DFT-PBEsol run on Ni3SeO6 [R3], -0.5% (10-10) biaxial strain (remark: not the ground state) finished: magnetization M = 0.60 μB/atom
vdW-DF-cx run on rutile NbO2 [P42/mnm] finished: mean atomic volume = 11.8 Å³ per atom [expt.: NbO2 (I41/a): volume = 11.72 Å³/atom (diffraction)]
DFT-PBEsol run on InSbPAs [Pmm2], +1.5% biaxial strain in the (010) plane, other dimensions held finished: average distance from each atom to its closest neighbor = 2.689 Å, shortest bond length from P to its first coordination sphere = 2.680 Å, d_max from P to its first coordination shell = 3.112 Å
mBJ run on ordered Mg0.4Zn0.6O [R3m], -3% uniaxial deformation along [0001], cell otherwise fixed finished: directionally averaged hole effective mass (harmonic mean) = 1.408 m_0
DFT (LDA) run on BaSrPb2O6 [P4/mmm] (remark: doubtful) finished: density of states within about 0.2 eV of the Fermi energy = 0.148 states/eV per atom
rigid-ion Morse (force field) run on cubic perovskite SrTiO3, +1% (001) biaxial strain finished: mean atomic volume = 12.2 Å³ per atom [expt.: unstrained SrTiO3 (Pm-3m): volume = 11.91 Å³/atom (diffraction)]
DFT (LDA) run on AlCl3 [C2/m], -1.2% (001) biaxial strain finished: calculated min. direct gap = 4.957 eV
DFT-PBE run on MgZn2S3 [P3m1], at 2 GPa finished: unit-cell parameter a = 3.871 Å, lattice constant c = 9.509 Å, calculated density = 3.381 g/cc, average distance from each atom to its closest neighbor = 2.352 Å, average distance from the S site to its 4 nearest neighbors = 2.373 Å